revTPSS run on Al4P3As (space group P-4m2), +1.6% uniaxial strain along [100] finished: atomic volume = 21 Å³/atom
DFT (PBEsol) run on ilmenite-type ZnSnO3 (space group R-3), +3.6% uniaxial strain along [0001], other dimensions held finished: calculated band gap E_g = 1.3 eV; vs measured: unstrained ZnSnO3 (R-3): band gap = 3.7 eV (powder, optical absorption)
HSE06 hybrid DFT run on Br2 Cl4 Cs2 Se1 (space group #139), -1.5% (001) biaxial strain finished: calculated band gap E_g = 2.9 eV
LDA+SOC run on Zr2AgIn (space group Pmm2) finished: calculated band gap E_g = 0.0 eV